Formula  Symmetry  System  Functional  Remark  Result  experiment
AuPS$_2$  Pm  -  HSE06+D3  without LO-TO splitting  top optical phonon 610 cm-1  -
NiCoO$_2$  R$\bar{3}$m  under biaxial strain of +2.4% in the (0001) plane  PBEsol  -  lowest optical phonon at the zone centre (negative if imaginary) 190.2 cm⁻¹  -
SnCd4Se4Te  R3m  -  rVV10  without LO-TO splitting  top optical phonon 154 cm-1  -
ScInAlN$_3$  P3m1  -  PBEsol  -  bulk modulus 213 GPa  -
3R-TaSe$_2$  -  external pressure of 4 GPa  LDA  -  density of states within about 0.2 eV of the Fermi level 0.790 states/eV per atom; mean Fermi velocity 2.885 10⁵ m/s  -
B2Al2P3Sb  R3m  -  PET-MAD-S 1.6 (machine-learned potential)  -  volume 17.5 Å³/atom  -
CaCu$_2$SiSe$_4$  I$\bar{4}$2m  -  HSE06  -  calculated band gap 2.30 eV  -
Hg$_4$SSe$_2$Te  P$\bar{4}$m2  lattice parameters set to Cd$_4$SSe$_2$Te values  PET-OMat-S (machine-learned potential)  without LO-TO splitting  top optical phonon 211 cm-1  -
Hf3GeC  Cmcm  on the lattice of Hf3SiC  r2SCAN  without LO-TO splitting  top optical phonon 641 cm-1  -
Sc$_2$IrAg  Fm$\bar{3}$m  -  LDA  -  density of states within about 0.2 eV of the Fermi level 0.616 states/eV per atom; mean Fermi velocity 4.732 10⁵ m/s  -
Ag2ZnTiS3Te  Cm  -  PBEsol  -  elastic Debye temperature 192.8 K  -
PdNiAgIn$_2$  P3m1  external pressure of 12 GPa  vdW-DF3-opt1  -  density of states within about 0.2 eV of the Fermi level 0.489 states/eV per atom  -
Mg$_4$Sc$_4$ZnNi  Cmmm  -  BEEF-vdW  -  energy of formation -0.19 eV/atom  -
K$_2$LiIrCl$_6$  I4/m  lattice parameters set to Rb$_2$LiIrCl$_6$ values  HSE06  without LO-TO splitting  top optical phonon 327 cm-1  -
W$_2$Ta$_3$  C2/m  -  HSE06  -  lowest optical phonon at the zone centre (negative if imaginary) 108.0 cm⁻¹  -
K$_2$RbScI$_6$  R3  -  SevenNet-l3i5 (machine-learned potential)  -  elastic constant C44 3.61 GPa; Poisson's ratio (Hill average) 0.365; longitudinal speed of sound in a polycrystal 1.751 km/s; transverse speed of sound in a polycrystal 0.807 km/s; elastic Debye temperature 73.41 K  -
Pt2AgZn  Pmmm  -  HSE06  -  calculated band gap 0.00 eV  -
CsCu$_2$Cl$_2$I  P2$_1$/m  -  r2SCAN+SOC  -  volume 29.0 Å³/atom  -
RhPt$_3$Zn$_4$  P4/mmm  -  PBEsol  -  density of states within about 0.2 eV of the Fermi level 0.214 states/eV per atom; shear modulus (Hill average) 57.72 GPa; Young's modulus (Hill average) 158.3 GPa; elastic constant C11 321.3 GPa; elastic constant C12 107.8 GPa; elastic constant C13 186.2 GPa  -
ScAgPtZn  F$\bar{4}$3m  -  LAK  -  volume 17.5 Å³/atom  -
In$_5$P$_2$As$_3$  C2  -  PBEsol  without LO-TO splitting  top optical phonon 315 cm-1  -
HfAuCu$_4$  F$\bar{4}$3m  under biaxial strain of +2% in the (001) plane  HSE06  -  density of states within about 0.2 eV of the Fermi level 0.393 states/eV per atom; energy relative to the unstrained cell 8.526 meV/atom; mean in-plane stress, positive in tension 4.756 GPa  -
Y$_2$Fe$_2$CSi$_2$  C2/m  external pressure of 1.5 GPa  HISS  -  calculated band gap 0.00 eV  Y2Fe2CSi2 (C2/m) at ambient pressure: band gap 0 eV (a metal, no gap)
delafossite CuGaO2  R-3m  at 7.5 GPa  PBEsol  -  lowest optical phonon at the zone centre (negative if imaginary) 128.4 cm⁻¹; mean electronic relative permittivity 6.131; long-wavelength refractive index (mean over directions) 2.476; birefringence (extraordinary less ordinary index) -0.335  -
CdCa2SO6  R-3, no. 148  -  r2SCAN+D3(BJ)  -  mean electronic relative permittivity 3.924; long-wavelength refractive index (mean over directions) 1.981; birefringence (extraordinary less ordinary index) -0.043  -
CdZn$_4$Te$_5$  R3m  -  PBEsol  -  energy of formation -0.38 eV/atom  -
HfZr$_3$Pd$_2$  P4mm  -  PET-OMat-S (machine-learned potential)  -  energy of formation -0.50 eV/atom  -
Ga$_4$NP$_3$  R3m  -  GFN1-xTB (tight binding)  -  lowest optical phonon at the zone centre (negative if imaginary) 56.59 cm⁻¹  -
PtAlSi  P4/nmm  -  SevenNet-0 (machine-learned potential)  without LO-TO splitting  top optical phonon 350 cm-1  -
Ti$_4$TaCo$_3$  P4/mmm  -  r2SCAN+rVV10  -  density of states within about 0.2 eV of the Fermi level 0.975 states/eV per atom  -
ZrNbSn2Sb2  P4mm  -  HSE12  -  lowest optical phonon at the zone centre (negative if imaginary) 85.11 cm⁻¹  -
NbTaAl$_{10}$  P312  -  r2SCAN-L  -  calculated band gap 0.00 eV  -